Calculated properties

Within HSE06 hybrid DFT, Ti3HfO8 (space group C222, orthorhombic) is found to have a calculated smallest direct gap of 3.735 eV. Sr2GeMnO6 (space group P-3m1, trigonal) (at 6 GPa) was studied in r2SCAN meta-GGA (remark: not the ground state), where its calculated band gap equals 2.4 eV. SnGeS2 (space group Cm, monoclinic) was studied in revPBE, where its hole mass (harmonic mean over directions) equals 0.176 m_e, its shear modulus (Hill average) equals 18.36 GPa, its Young's modulus (Hill average) equals 45.52 GPa, its Poisson's ratio (Hill average) equals 0.239 and its longitudinal speed of sound in a polycrystal equals 3.515 km/s. Within GGA-PBE, NiSi2 (space group Fm-3m) is found to have a density of states within about 0.2 eV of the Fermi level of 0.291 states/eV per atom and a mean Fermi velocity of 6.647 10⁵ m/s. As measured, SiO2 (C2221) has a volume of 15.08 Å³/atom (diffraction). Within PBEsol+D3, orthorhombic tridymite (SiO2) (space group C2221, orthorhombic) is found to have a volume of 13 Å³ per atom. Cu2AsF (space group P-4m2, tetragonal) was studied in r2SCAN+D3(BJ), where its density of states within about 0.2 eV of the Fermi level equals 0.275 states/eV per atom and its mean Fermi velocity equals 6.299 10⁵ m/s. Within r2SCAN meta-GGA, Mo2W2TaC5 (space group P-6m2, hexagonal) is found to have a volume of 11 Å³ per atom. Experimentally, BaSnO3 (Pm-3m) has a volume of 13.87 Å³/atom (diffraction). Within GGA-PBE, BaSnO3 (space group P63/mmc) is found to have a volume of 17 Å³ per atom. InScSi2O7 (space group C2/m, monoclinic) was studied in AM05 (remark: doubtful: it includes the strain energy of another functional's geometry), where its energy relative to the C2 order equals -1.626 meV/atom. Within PBE+D3(BJ), 3R-WS2 (biaxial ε_∥ = -1.5%, (0001) plane) is found to have a static dielectric constant of 12. Zn2AuCuGe2 (space group R3m, rhombohedral) (under uniaxial strain of -2% in the [0001] direction) was studied in GGA-PBEsol, where its volume equals 17 Å³ per atom. Within GGA-PBEsol, an ultrathin sheet of GaInSSe (in-plane ε_xx = ε_yy = +1.5%) is found to have an ionization potential of 6.0 eV. Within LDA (VWN), Cu2NiSn (space group Amm2) (+2% biaxial strain in the (001) plane) is found to have a density of states within about 0.2 eV of the Fermi level of 0.432 states/eV per atom. In experiments on ZnCl2 (P21/c), the volume is 25.33 Å³/atom (diffraction). ZnCl2 (space group Pnnm, orthorhombic) was studied in DFT-LDA, where its volume equals 19 Å³ per atom. NbTaN2 (space group Pmm2, orthorhombic) was studied in GGA-PBEsol, where its density of states within about 0.2 eV of the Fermi level equals 0.067 states/eV per atom. Within r2SCAN meta-GGA, Mn2Ca2SrO6 (space group I4/mmm, tetragonal) is found to have a largest spin moment on one atom of 3.410 μB. Within WC, AgTe2Se (space group I4/mmm, tetragonal) (under uniaxial strain of -3% in the [001] direction) (remark: doubtful) is found to have an energy relative to the unstrained cell of 6.586 meV/atom. Experimentally, Si3N4 (amorphous) has a band gap of 5.0 eV (stoichiometric). beta-Si3N4 (initial structure: P63) was studied in HSE06@PBE, where its calculated band gap equals 5.7 eV. ZnCd3S2Se2 (space group Cm, monoclinic) was studied in DFT-LDA (remark: doubtful: it includes the strain energy of another functional's geometry), where its formation energy equals -0.6 eV per atom. Within PET-OMat-S (machine-learned potential), Pt5Lu (space group P6/mmm, hexagonal) (remark: without LO-TO splitting) is found to have a highest zone-center phonon frequency of 246 cm⁻¹. A sheet of Bi2S3 (-1% biaxial strain in its plane) was studied in DFT-LDA, where its hole mass (harmonic mean over directions) equals 0.805 m_e, its energy relative to the unstrained cell equals 2.041 meV/atom and its mean in-plane stress, positive in tension equals -1.023 N/m. Within GGA-PBEsol, NbTiSi4 (space group Pmma, orthorhombic) is found to have a volume of 14 Å³ per atom. ZnCdTe2 (space group P3m1, trigonal) (under uniaxial strain of +0.8% in the [1-100] direction) was studied in GGA-PBEsol, where its mean electron effective mass equals 0.07 electron masses. Co2GeSi (space group P4/mmm, tetragonal) was studied in r2SCAN meta-GGA, where its net magnetic moment equals 0.4 μB per atom. SiGe (space group P3m1) (+1.2% biaxial strain in the (0001) plane) was studied in GFN1-xTB (tight binding), where its lowest optical phonon at the zone centre (negative if imaginary) equals 57.32 cm⁻¹. Within GGA-PBEsol, NiScLaO4 (space group I4mm, tetragonal) (at 2 GPa) is found to have a density of states within about 0.2 eV of the Fermi level of 0.258 states/eV per atom, a spin polarisation near the Fermi level of -60.97 % and a largest spin moment on one atom of 0.298 μB. Nb5Ti2 (space group C2/m, monoclinic) was studied in GGA-PBE, where its lattice constant a equals 19.01 Å, its lattice constant b equals 4.631 Å, its lattice constant c equals 2.856 Å, its density equals 7.438 g/cm³, its mean distance to the nearest neighbour equals 2.817 Å and its β of the conventional cell equals 95.75 °. RbMg4ScAs4 (space group P2/m) (+1% biaxial strain in the (001) plane) was studied in GGA-PBEsol, where its longest distance from Rb to its first shell of neighbours equals 3.724 Å and its strain normal to the (001) plane equals -0.664 %. TiFeLa2S6 (space group Fm-3m, cubic) (at 4.5 GPa) was studied in GGA-PBEsol (remark: doubtful), where its density of states within about 0.2 eV of the Fermi level equals 0.220 states/eV per atom. Within Tersoff (force field), Ge3Si (space group R-3m, rhombohedral) (+3% (0001) biaxial strain, out-of-plane dimension fixed) is found to have an energy relative to the unstrained cell of 23.83 meV/atom and a mean in-plane stress, positive in tension of 5.428 GPa. In2CdSe4 (space group I-4, tetragonal) (in the ZnIn2Se4 lattice) was studied in GGA-PBEsol, where its hole mass (harmonic mean over directions) equals 0.176 m_e. NiCo2Ru2Si10 (space group Cm, monoclinic) was studied in AM05, where its density of states within about 0.4 eV of the Fermi level equals 0.345 states/eV per atom.